Within r²SCAN+rVV10, galena (PbS) ([110] axis strained uniaxially by +1.5%) (remark: without LO-TO splitting) is found to have a maximum zone-center phonon frequency (no LO-TO splitting) of 63 cm⁻¹. Experiment gives unstrained PbS (Fm-3m) a highest zone-centre phonon of 65 cm⁻¹ (at 300 K). Al3AgTi2 in #65 (-1.5% (010) biaxial strain) was studied in EAM (force field) (remark: doubtful: it relaxed to a cell whose proportions differ from the given one's by over 8%; without LO-TO splitting), where its maximum zone-center phonon frequency (no LO-TO splitting) equals 283 cm⁻¹. Within LDA, S in P3221 (remark: doubtful: it relaxed to a cell whose proportions differ from the given one's by over 8%; without LO-TO splitting) is found to have a maximum zone-center phonon frequency (no LO-TO splitting) of 493 cm⁻¹. Experimentally, S (orthorhombic (rhombic), Fddd) has a highest zone-centre phonon of 477 cm⁻¹ (100 K, Raman-active Ag internal mode, Raman scattering). NbGaBa2O6 in #225 (+3% (111) biaxial strain) was studied in r²SCAN (remark: without LO-TO splitting), where its maximum zone-center phonon frequency (no LO-TO splitting) equals 720 cm⁻¹.